Ca5In (P4/mmm), lead incorporated on the indium sublattice (PbIn), sublattice concentration 1/4
functional: r2SCAN
remark: doubtful: the k-mesh, or the interpolation on it, may be too coarse
lattice parameter a: 3.907 Å
lattice constant c: 15.03 Å
average of the 8 shortest interatomic distances from the doping site: 3.330 Å

FeSi (Pm-3m), Ag substituting for Fe, 3.7% Ag
functional: r2SCAN
lattice parameter a: 2.745 Å
average of the 8 shortest interatomic distances from the doping site: 2.486 Å
relative change in volume per atom: 1.964 %

SrRhAuGa2 (Cmme), palladium incorporated on the rhodium sublattice (PdRh), sublattice concentration 1/6
functional: r2SCAN
lattice parameter a: 6.191 Å
b-axis length: 6.205 Å
lattice constant c: 10.51 Å
average of the 4 shortest interatomic distances from the doping site: 2.524 Å
relative change in volume per atom: 0.256 %

ScGaN2 (C2/m)
functional: r2SCAN
lattice parameter a: 10.24 Å
b-axis length: 3.093 Å
lattice constant c: 5.350 Å
crystallographic density Dx: 5.664 g cm⁻³
average nearest-neighbour interatomic distance: 2.135 Å
cell angle beta (conventional cell): 99.06 degrees

GeSb4S7 (P21/m), P substituting for S (site 6 of 7), 1 in 28
functional: r²SCAN+rVV10
lattice parameter a: 11.38 Å
b-axis length: 3.798 Å
lattice constant c: 13.96 Å
average of the 3 shortest interatomic distances from the doping site: 2.481 Å
relative change in volume per atom: -0.073 %

La2Ni2SbP (P-6m2), copper incorporated on the nickel sublattice (CuNi) (next to 3 Sb), sublattice concentration 1/8
functional: r2SCAN
lattice parameter a: 4.208 Å
lattice constant c: 8.492 Å
average of the 3 shortest interatomic distances from the doping site: 2.458 Å
relative change in volume per atom: 0.660 %

Ruddlesden-Popper barium orthostannate (I4/mmm)
functional: HSE06
lattice parameter a: 4.154 Å
lattice constant c: 13.26 Å
crystallographic density Dx: 6.637 g cm⁻³
average nearest-neighbour interatomic distance: 2.229 Å
average nearest-neighbor distance around Ba (CN = 9): 2.861 Å
measured: a = 4.146, c = 13.29 Å (powder X-ray diffraction); Ba2SnO4 (I4/mmm): density 6.4 g/cm³ (nanostructure, experimental, nanocrystalline powder, hydrostatic in toluene)

CaHfPd6 (P4/mmm), Na substituting for Ca, 1 in 4
functional: r2SCAN
lattice parameter a: 4.036 Å
lattice constant c: 8.016 Å
average of the 12 shortest interatomic distances from the doping site: 2.878 Å
relative change in volume per atom: -0.808 %

WAs (Cmcm)
functional: r2SCAN
lattice parameter a: 3.265 Å
b-axis length: 9.012 Å
lattice constant c: 12.94 Å
crystallographic density Dx: 13.55 g cm⁻³
average nearest-neighbour interatomic distance: 2.574 Å
average nearest-neighbor distance around W (CN = 5): 2.596 Å

high-temperature Ru2Ge3
functional: r2SCAN
lattice parameter a: 5.737 Å
lattice constant c: 9.275 Å
measured: a = 5.709 Å (tetragonal Ru2Si3 type, x-ray diffraction)

Y2Zn4GaAl3 (P-4m2), tin incorporated on the gallium sublattice (SnGa), sublattice concentration 1/4
functional: r2SCAN
lattice parameter a: 4.117 Å
lattice constant c: 10.86 Å
average of the 4 shortest interatomic distances from the doping site: 2.673 Å
relative change in volume per atom: 1.208 %

Ba2HfNbO6 (Fm-3m)
functional: PBEsol
lattice parameter a: 8.215 Å
crystallographic density Dx: 7.691 g cm⁻³
average nearest-neighbour interatomic distance: 2.209 Å
average nearest-neighbor distance around Ba (CN = 12): 2.905 Å

TiWRu3Co3 (P-4m2)
functional: r2SCAN
lattice parameter a: 3.707 Å
lattice constant c: 7.383 Å

iron trigallide (P42/mnm)
functional: r2SCAN
lattice parameter a: 6.185 Å
lattice constant c: 6.494 Å
measured: a = 6.263, c = 6.556 Å (tP16)

SrGaSiH (P3m1)
functional: r2SCAN
lattice parameter a: 4.166 Å
lattice constant c: 4.990 Å
measured: a = 4.188, c = 5.003 Å (diffraction)

Mg4IrZn (I4/m), rhodium incorporated on the iridium sublattice (RhIr), sublattice concentration 1/10
functional: r2SCAN
lattice parameter a: 6.462 Å
lattice constant c: 10.99 Å
average of the 10 shortest interatomic distances from the doping site: 2.698 Å
relative change in volume per atom: -0.033 %

ZrPtSSe3, tin incorporated on the zirconium sublattice (SnZr) in a sheet, sublattice concentration 1/6
functional: r2SCAN
lattice parameter a: 3.712 Å
b-axis length: 6.213 Å
geometric thickness (center to center of the outermost atoms): 3.235 Å
average of the 6 shortest interatomic distances from the doping site: 2.662 Å
per-atom area change ΔA/A0: 1.063 %

LaYNi4Sn2 (P-6m2), iron incorporated on the nickel sublattice (FeNi) (next to 1 La, 4 Ni, 3 Sn and 3 Y), sublattice concentration 1/16
functional: PBEsol
lattice parameter a: 4.335 Å
lattice constant c: 8.927 Å
average of the 11 shortest interatomic distances from the doping site: 2.823 Å
relative change in volume per atom: 0.325 %

TiAg2Cu3Al4 (Cm)
functional: r2SCAN
lattice parameter a: 12.95 Å
b-axis length: 4.163 Å
lattice constant c: 6.442 Å

Ti8C3P2N3 (P-3m1), sulfur incorporated on the phosphorus sublattice (SP), with 25% sulfur
functional: r2SCAN
lattice parameter a: 3.097 Å
lattice constant c: 21.22 Å
average of the 6 shortest interatomic distances from the doping site: 2.486 Å
relative change in volume per atom: -0.082 %

dicobalt carbide (Pnnm)
functional: PBEsol
lattice parameter a: 4.313 Å
b-axis length: 4.329 Å
lattice constant c: 2.851 Å
crystallographic density Dx: 8.101 g cm⁻³
average nearest-neighbour interatomic distance: 1.884 Å
shortest interatomic distance: 1.884 Å
measured: a = 4.465 Å (powder, on the paper's own axes), density 7.76 g/cm³

Nb2MoO8 (P1), zirconium incorporated on the niobium sublattice (ZrNb) (site 2 of 2), sublattice concentration 1/6
functional: PBEsol
lattice parameter a: 3.872 Å
b-axis length: 3.919 Å
lattice constant c: 10.36 Å
average of the 6 shortest interatomic distances from the doping site: 2.079 Å
relative change in volume per atom: 0.900 %

In2Ga5P4As3 (Cm)
functional: r2SCAN
lattice parameter a: 17.50 Å
b-axis length: 4.003 Å
lattice constant c: 9.806 Å

MnGaGe (P4/nmm), indium incorporated on the germanium sublattice (InGe), sublattice concentration 1/8
functional: r2SCAN
lattice parameter a: 4.080 Å
lattice constant c: 5.925 Å
average of the 9 shortest interatomic distances from the doping site: 2.795 Å
relative change in volume per atom: 2.712 %

Sc2GeS (R-3m), chlorine incorporated on the sulfur sublattice (ClS), sublattice concentration 1/7
functional: r2SCAN
lattice parameter a: 3.804 Å
lattice constant c: 18.83 Å
average of the 6 shortest interatomic distances from the doping site: 2.821 Å
relative change in volume per atom: 0.910 %

Al2B3P4As (R3m)
functional: r2SCAN
lattice parameter a: 3.495 Å
lattice constant c: 43.91 Å
crystallographic density Dx: 3.059 g cm⁻³
average nearest-neighbour interatomic distance: 2.089 Å
shortest interatomic distance: 1.956 Å

PtPd6Ag (P4/mmm), Fe substituting for Pt, 1 in 4
functional: PBEsol
lattice parameter a: 3.896 Å
lattice constant c: 7.778 Å
average of the 12 shortest interatomic distances from the doping site: 2.708 Å
relative change in volume per atom: -0.469 %

Pt5NiGe3 (Cm)
functional: r2SCAN
lattice parameter a: 6.523 Å
b-axis length: 11.52 Å
lattice constant c: 3.576 Å

MgCd2Zn3Se6 (Cm), chlorine incorporated on the selenium sublattice (ClSe) (next to 3 Cd and 1 Zn), with 5.56% chlorine
functional: r2SCAN
lattice parameter a: 15.53 Å
b-axis length: 4.073 Å
lattice constant c: 9.911 Å
average of the 4 shortest interatomic distances from the doping site: 2.704 Å
relative change in volume per atom: -0.040 %

LaSbP2 (Cm)
functional: r2SCAN
lattice parameter a: 11.37 Å
b-axis length: 4.004 Å
lattice constant c: 4.355 Å
cell angle beta (conventional cell): 91.53 degrees

TaCrB4 (P6/mmm), Cu substituting for Cr, 1 in 4
functional: PBEsol
lattice parameter a: 3.048 Å
lattice constant c: 6.237 Å
average of the 12 shortest interatomic distances from the doping site: 2.317 Å
relative change in volume per atom: 1.163 %

chalcopyrite CdSnAs2 (I-42d), Te substituting for As, 1 in 20
functional: r2SCAN
lattice parameter a: 6.174 Å
lattice constant c: 12.13 Å
average of the 4 shortest interatomic distances from the doping site: 2.899 Å
relative change in volume per atom: 1.734 %